{"formula": "SrCo5P2", "sg": "#71", "xc": "PET-OMat-S (machine-learned potential)", "mean atomic volume [Å³ per atom]": 13.2}
{"formula": "In2AlPAs2", "sg": "Pm", "xc": "DFT-PBEsol", "mean atomic volume [Å³ per atom]": 25.3}
{"formula": "NbSiSb", "sg": "P4/nmm", "xc": "r2SCAN+SOC", "mean atomic volume [Å³ per atom]": 18.3}
{"formula": "NbW6Al", "sg": "#12", "xc": "DFT (r2SCAN)", "mean atomic volume [Å³ per atom]": 16.0}
{"formula": "SnHgS2", "sg": "P-3m1", "xc": "hybrid DFT (HSE06)", "remark": "doubtful: it relaxed to a cell whose proportions differ from the given one's by over 8%", "mean atomic volume [Å³ per atom]": 28.9}
{"formula": "PdNi2Si2", "sg": "#127", "xc": "DFT-PBEsol", "mean atomic volume [Å³ per atom]": 11.8}
{"formula": "AlNbC2", "sg": "R-3m", "xc": "PET-OMAD-S (machine-learned potential)", "mean atomic volume [Å³ per atom]": 10.3}
{"formula": "MgNb2Ir2", "sg": "#127", "xc": "DFT-PBEsol", "mean atomic volume [Å³ per atom]": 17.0}
{"formula": "RhPt2Cu4Ni", "sg": "#139", "xc": "MACE-MPA-0 (machine-learned potential)", "mean atomic volume [Å³ per atom]": 13.2}
{"formula": "Cs3RbC4O4", "sg": "#38", "xc": "MACE-MPA-0 (machine-learned potential)", "mean atomic volume [Å³ per atom]": 21.6}
{"formula": "Y6PdCu5", "sg": "#65", "xc": "DFT-PBEsol", "mean atomic volume [Å³ per atom]": 20.2}
{"formula": "LiCu2Si", "sg": "#225", "xc": "DFT (r2SCAN)", "mean atomic volume [Å³ per atom]": 11.6, "measured": "volume = 12.04 Å³/atom (diffraction)"}
{"formula": "Pd7In3", "sg": "C2/m", "xc": "MACE-MPA-0 (machine-learned potential)", "mean atomic volume [Å³ per atom]": 16.9}
{"formula": "TiAg4", "sg": "#71", "xc": "EAM (force field)", "mean atomic volume [Å³ per atom]": 17.3}
{"formula": "B2 YRh", "xc": "OFR2", "mean atomic volume [Å³ per atom]": 19.5, "measured": "volume = 19.77 Å³/atom (diffraction)"}
{"formula": "AuInBi", "sg": "P63mc", "xc": "SevenNet-0 (machine-learned potential)", "remark": "doubtful: it relaxed to a cell whose proportions differ from the given one's by over 8%", "mean atomic volume [Å³ per atom]": 27.4}